Calculated properties

LaGe₂TaO₈ [#119] / PBEsol / theoretical band gap 2.98 eV
LiScS₂ [#187], (112̄0) surface, 17.4 Å film / HSE03 / electron affinity 3.43 eV
cubic barium disilicide [#213] / PBE / lattice constant a 6.769 Å [experiment: a = 6.715 Å]
InBNP [P3m1] / PBEsol / lattice constant a 3.340 Å / lattice constant c 5.678 Å / density 5.166 g/cm³ / mean distance to the nearest neighbour 1.815 Å / mean distance from P to its 3 nearest neighbours 2.056 Å
ordered Sc₀.₅Al₀.₅N [#166], Si_Al defect, 1 in 8 / PBE (remark: doubtful) / substitution energy 1.48 eV
ordered LaAl₀.₅Ga₀.₅O₃ [#12] / LDA (remark: doubtful: it includes the strain energy of another functional's geometry) / energy of mixing from LaGaO3 and LaAlO3 in the Imma structure 3.823 meV/atom
Pb3SnSeTe3 [P4/mmm], In substituting for Pb (next to 1 Se and 5 Te), 1 in 12 / PW91 (remark: doubtful: it includes the strain energy of another functional's geometry) / substitution energy 0.26 eV
tungsten trisulphide (WS₃) [#130], 2D sheet, 3 layers / r2SCAN+D3(BJ) / ionization potential 5.97 eV